First-principles data

GGA-PBEsol run on Rb4K2AsBi (space group P3m1) finished: density of states within about 0.4 eV of the Fermi energy = 0.810 states/eV per atom, ΔE_mix vs. P-6m2 K6AsBi and P-6m2 Rb6AsBi = 10.2 meV per atom
MVS run on Ca2Ag (space group Pnma), (110) surface, 5.3 Å film finished: calculated band gap = 0.00 eV
r²SCAN+D3(BJ)-ATM run on NbSe2Cl2 (space group P-1), 2D sheet, 2 layers finished: electron effective mass m* = 2.88 m₀
HSE run on AlAu2Ti(1 1 0) surface (space group Fm-3m), 6.8 Å film (remark: doubtful: it includes the strain energy of another functional's geometry) finished: surface energy per unit area = 1.45 J/m²
SCAN+rVV10 run on CoNi2Al4 (space group R-3m), (0001) surface, 12.9 Å film finished: workfunction = 4.44 eV
HSE run on In2NiPd(1 1 0) surface (space group Fm-3m), 6.8 Å film finished: calculated band gap = 0.00 eV
LDA run on Cu2Y3Mg4(1 0 0) surface (space group C2/m), 7.7 Å film (remark: doubtful: it includes the strain energy of another functional's geometry) finished: surface energy per unit area = 0.99 J/m²
HSE run on GaNb4Ge (space group P4/mcc) finished: calculated band gap = 0.00 eV
RS-DDH run on Sr3V2O8 (space group R-3m) finished: calculated max. energy gap near EF = 6.295 eV, calculated E_LUMO − E_HOMO = 6.295 eV [lab value: band gap = 3.75 eV (powder, UV-vis diffuse reflectance)]
HSE run on Mo3VNb(0 0 1) surface (space group Cmcm), 6.6 Å film finished: calculated band gap = 0.00 eV
GGA-PBEsol run on Zr4ScN5 (space group I4/m) finished: density of states within about 0.2 eV of the Fermi energy = 0.277 states/eV per atom, VRH shear modulus G = 168.2 GPa, modulus of elasticity (Hill average) = 415.2 GPa, elastic constant C11 = 522.4 GPa, elastic constant C12 = 136.8 GPa, elastic constant C13 = 115.9 GPa
MS-PBEl run on Gd3AlO6 (space group Cmc21) finished: maximum site-projected spin moment = 6.817 Bohr magnetons
DD-RSH-CAM run on MgCs2I4 (space group I4/mmm) finished: calculated max. energy gap near EF = 4.790 eV, calculated E_LUMO − E_HOMO = 4.790 eV
SOGGA run on gamma-Nb4N3 (space group I4/mmm) finished: density of states within about 0.4 eV of the Fermi energy = 0.406 states/eV per atom
HSE12 run on SrSc4Ni5 (space group P4/mmm) finished: density of states within about 0.2 eV of the Fermi energy = 0.435 states/eV per atom
r²SCAN run on Mg4Cu2AuGe (space group C2/m) finished: average distance d_avg from Cu to the 8 nearest atoms = 2.777 angstrom
MACE-MPA-0 (machine-learned potential) run on Nb2Li2Se3S (space group P3m1) finished: mean atomic volume = 17.8 Å³/atom
PET-MAD-S 1.6 (machine-learned potential) run on Y4P4Te3Se (space group Cm) finished: speed of sound (shear waves, polycrystal) = 2.527 km/s, Debye temperature derived from elastic moduli = 290.0 K
MACE-MPA-0 (machine-learned potential) run on Mo4W2Ta3 (space group P-3m1), neutral V_Mo (next to 1 Mo, 4 Ta and 3 W), 36-atom cell, from the pure elements finished: formation enthalpy = 3.73 eV
r²SCAN run on AlPt4La2Ge3 (space group P-4m2), neutral V_Pt (site 2 of 3), 30-atom cell (remark: doubtful: the cell may not be fully relaxed) finished: density of states within about 0.4 eV of the Fermi energy = 0.517 states/eV per atom
GGA-PBEsol run on Ag3CuNi6Ca2 (space group Imm2) finished: density of states within about 0.4 eV of the Fermi energy = 1.048 states/eV per atom, ΔE_mix vs. P6/mmm CaNi3Cu2 and P6/mmm CaNi3Ag2 = 9.681 meV per atom
r²SCAN-L run on tetragonal pentamolybdenum trisilicide, Ge_Si (next to 8 Mo and 2 Si), 1 in 18 (remark: doubtful: it includes the strain energy of another functional's geometry) finished: substitutional energy = 0.93 eV
r²SCAN run on Ta4Rh5 (space group I4/mmm), (100) surface, 8.4 Å film finished: surface energy per unit area = 2.77 J/m²
r²SCAN+D3(BJ)-ATM run on In3Au3Sb(10-11) surface (space group R-3), 13.2 Å film finished: density of states within about 0.2 eV of the Fermi energy = 0.350 states/eV per atom
EAM (force field) run on MoTa3(1 0 0) surface (space group P2_1/m), 10.6 Å film finished: surface energy per unit area = 2.36 J/m²
HISS run on Heusler ScPd2In (space group Fm-3m), (110) surface, 6.9 Å film finished: density of states within about 0.2 eV of the Fermi energy = 0.450 states/eV per atom
GGA-PBEsol run on MgCd3SSe3 (space group P1) finished: mean atomic volume = 26.8 Å³/atom
HSE run on Ni6Ca2GeC (space group R-3m), Ag_Ni, 1 in 24 finished: substitutional energy = 1.15 eV
GGA-PBEsol run on Rh3Cu (space group C2/m), neutral O interstitial, 32-atom cell, Cu-rich finished: formation enthalpy = 0.88 eV
HSE run on AlGeTe3, neutral V_Al in a sheet, 40-atom cell finished: maximum site-projected spin moment = 0.249 Bohr magnetons
HSE run on AlAuMgCa(0 0 1) surface (space group C2/m), 22.7 Å film finished: calculated band gap = 0.00 eV
r²SCAN+SOC run on eta2-CuAl, Hg_Al (next to 3 Al and 8 Cu), 10% Hg finished: density of states within about 0.4 eV of the Fermi energy = 0.215 states/eV per atom